Calculated properties

Crystal & Space group & Case & Functional & Remark & Result & lab value \\
\hline
Sr$_2$TeBr$_2$ & R$\bar{3}$m, no. 166 & - & vdW-DF-cx & - & bulk modulus B 25 GPa & - \\
Si$_2$H$_4$O$_2$SSe & Pc, no. 7 & external pressure of 1 GPa & r2SCAN+D3(BJ) & - & directional harmonic mean hole mass ⟨1/m$_h$*⟩⁻¹ 2.681 m₀ & - \\
P$_2$TeO$_8$ & C2/m, no. 12 & - & r2SCAN+D3(BJ) & - & enthalpy of formation -1.48 eV per atom & - \\
ordered AgCd$_{0.5}$Zn$_{1.5}$GaS$_4$ & P1, no. 1 & under uniaxial strain of +1.5% in the [010] direction & HSEsol & - & calculated minimum direct energy gap 2.543 eV & - \\
SrPdBi2O6 & R3 & - & LDA & - & cell volume per atom 14.4 Å^3/atom & - \\
Pb3HgS3Se & R3m & - & GGA-PBEsol & doubtful: the k-points may have missed a band edge, or a crossing of bands & conduction-band effective mass 0.22 m₀ & - \\
Pb$_3$Cd$_2$S$_3$Te$_2$ & R3m, no. 160 & under uniaxial strain of +1.5% in the [1$\bar{1}$00] direction & r²SCAN & - & cell volume per atom 27.2 Å^3/atom & - \\
Au2SnBi & P-6m2 & P-6m2 order with 50% unlike pairs & BEEF-vdW & - & calculated E$_g$ 0.00 eV & - \\
Sr3RuO6 & C2/m & - & r²SCAN & - & mean first-shell distance at the Sr site 2.503 Å & - \\
Ta8Nb2MoW & I4/mmm & - & SG4 & - & D(E) averaged from about 0.4 eV below to about 0.4 eV above E$_F$ 1.160 states/eV per atom & - \\
TaMoReSe$_6$ (tantalum molybdenum rhenium selenide) & Cm, no. 8 & under +1.5% shear between [001] and [010] & rev-vdW-DF2 & - & calculated minimum direct energy gap 0.946 eV & - \\
Zn$_3$Cd$_3$S$_5$Se & P1, no. 1 & at the lattice parameters of Mg$_3$Zn$_3$S$_5$Se & HSE & - & calculated minimum direct energy gap 2.730 eV & - \\
C4H6N4O3S2 & P-1 & -0.5% biaxial strain in the (100) plane & rVV10 & - & conduction-band effective mass 2.77 m₀ & - \\
4H-SnS2 & P63mc & at 6 GPa & rev-vdW-DF2 & - & cell volume per atom 20.3 Å^3/atom & - \\
HfTa$_7$ intermetallic & P4/mmm, no. 123 & - & MACE-MPA-0 (machine-learned potential) & without LO-TO splitting & maximum zone-center phonon frequency (no LO-TO splitting) 141 cm^-1 & - \\
A15 trivanadium silicide & Pm$\bar{3}$n, no. 223 & - & PET-OMat-S (machine-learned potential) & - & enthalpy of formation -0.47 eV per atom & formation enthalpy -36 kcal/mol, or -0.39 eV/atom (298 K) \\
ordered Sr$_{0.5}$Ca$_{0.5}$MoO$_4$ & I$\bar{4}$, no. 82 & - & GGA-PBEsol & - & lowest photon energy hν with α ≥ 10 μm⁻¹ 3.964 eV; reflectance at 589 nm 15.97 %; refractive index n (λ = 589 nm) 2.331; absorption index k at 589 nm 0.000; refractive index n (λ = 193 nm) 2.237 & - \\
MoOs$_3$ intermetallic & Pmmn, no. 59 & +1.5% biaxial (100) strain at constant perpendicular cell length & HSE & - & calculated E$_g$ 0.00 eV & - \\
ordered Ga$_{0.2}$Al$_{0.8}$As$_{0.8}$Sb$_{0.2}$ & I$\bar{4}$m2, no. 119 & - & vdW-DF3-opt1 & - & directional harmonic mean hole mass ⟨1/m$_h$*⟩⁻¹ 0.180 m₀ & - \\
Hf$_2$CoSi$_2$ (hafnium cobalt silicide) & C2/m, no. 12 & ε$_{biax}$ = -1.5% in the (001) plane & SevenNet-0 (machine-learned potential) & - & cell volume per atom 15.4 Å^3/atom & - \\
In$_5$AlAs$_6$ (indium aluminum arsenide) & Pm, no. 6 & - & r²SCAN & - & directional harmonic mean hole mass ⟨1/m$_h$*⟩⁻¹ 0.082 m₀ & - \\
MnCo$_2$Ni intermetallic & P4/mmm, no. 123 & - & PET-OMat-S (machine-learned potential) & - & C44 125.2 GPa; Poisson's ratio (Voigt–Reuss–Hill average) 0.235; aggregate compressional wave velocity V$_P$ 4.903 km s⁻¹; transverse sound velocity v$_t$ of the polycrystalline aggregate 2.887 km s⁻¹; Debye temperature Θ$_D$ from the average sound velocity 426.6 K & - \\
V$_2$CS & P6$_3$/mmc, no. 194 & - & HSE12s & - & cell volume per atom 11.1 Å^3/atom & - \\
RbYbSe$_2$ (rubidium ytterbium selenide) & R$\bar{3}$m, no. 166 & - & HSE & 4f levels left out & calculated minimum direct energy gap 3.715 eV & - \\
manganese(II) fluoride & P4/nbm, no. 125 & - & optB88-vdW & - & maximum spin magnetic moment on a single atom 4.583 Bohr magnetons & MnF2 (P42/mnm): ordered moment 5.04 μB (for Mn, the spin part alone, by magnetic x-ray diffraction) \\
CuSn3O4 & I4mm & - & rVV10 & not the ground state & net magnetic moment μ 0.08 μB/atom & - \\
ZrNb2Si2C5 & P3m1 & P3m1 order with 40% unlike pairs & HSE & doubtful: it includes the strain energy of another functional's geometry & total energy minus that of the P3m1 configuration in which 20% of pairs are unlike 55.16 meV/atom & - \\
V$_2$W$_4$C$_3$N$_3$ & P3m1, no. 156 & - & MS-PBEl & - & cell volume per atom 9.9 Å^3/atom & - \\
KCrSe2 & R-3m & - & r²SCAN & - & net magnetic moment μ 0.75 μB/atom & saturation moment per atom 0.6825 μB (in a saturating field, 2 K, vibrating-sample magnetometry) \\
Co$_2$Ga$_3$ intermetallic & P$\bar{3}$m1, no. 164 & under uniaxial strain of +2% in the [0001] direction & r²SCAN & - & mean transverse normal strain -0.441 % & - \\
Au$_3$Cu$_2$ intermetallic & R$\bar{3}$m, no. 166 & - & MACE-MPA-0 (machine-learned potential) & - & C44 16.22 GPa; Poisson's ratio (Voigt–Reuss–Hill average) 0.410; aggregate compressional wave velocity V$_P$ 3.300 km s⁻¹; transverse sound velocity v$_t$ of the polycrystalline aggregate 1.288 km s⁻¹; Debye temperature Θ$_D$ from the average sound velocity 172.5 K & - \\
Mg2ScWO6 & R3 & R3 order with 75% unlike pairs & WC & - & D(E) averaged from about 0.4 eV below to about 0.4 eV above E$_F$ 0.540 states/eV per atom & - \\